## calcite-type FeCO₃
revPBE+D3, Reuss's bound, as under hydrostatic pressure results
remark: D3 may have made this false
incompressibility: 109 GPa
measured: bulk modulus 120 GPa (siderite, 298 K)

## cubic Sc₂O₃
HSEsol results
incompressibility: 193 GPa
measured: bulk modulus 198 GPa (single crystal, equation of state)

## fluorite ThO₂
r²SCAN0 results
incompressibility: 210 GPa
measured: bulk modulus 193 GPa (298 K)

## tetragonal WSi₂ in #139
DFT-LDA results
incompressibility: 240 GPa
measured: bulk modulus 222 GPa

## Ca5(PO4)3F in P63/m
AM05 results
incompressibility: 84 GPa
measured: bulk modulus 94 GPa (apatite, powder, natural mineral, isotropic compact, extrapolated from high pressure to full density, ultrasonic wave propagation)

## HfB₂O₅ in #14
vdW-DF2 results
incompressibility: 211 GPa
measured: bulk modulus 223 GPa (single crystal, synchrotron single-crystal X-ray diffraction in a diamond anvil cell)

## rock-salt NiO
rev-vdW-DF2 results
incompressibility: 205 GPa
measured: bulk modulus 205 GPa (bunsenite, single crystal, 298 K, adiabatic)

## BaMnF4 in Cmc21
HSEsol, Reuss's bound, as under hydrostatic pressure results
incompressibility: 57 GPa

## δ-MoN in P63mc
rVV10 results
incompressibility: 308 GPa
measured: bulk modulus 345 GPa (powder, synchrotron X-ray diffraction in a diamond anvil cell)

## hcp Zn in P63/mmc
optB86b-vdW, Reuss's bound, as under hydrostatic pressure results
incompressibility: 59 GPa
measured: bulk modulus 72 GPa (hcp)

## scheelite HfGeO₄
DFT (PBEsol) results
incompressibility: 231 GPa
measured: bulk modulus 242 GPa (high-pressure angle-dispersive powder X-ray diffraction)

## gamma-CuI in #216
LAK results
incompressibility: 38 GPa
measured: bulk modulus 36.6 GPa (powder, high-pressure neutron diffraction)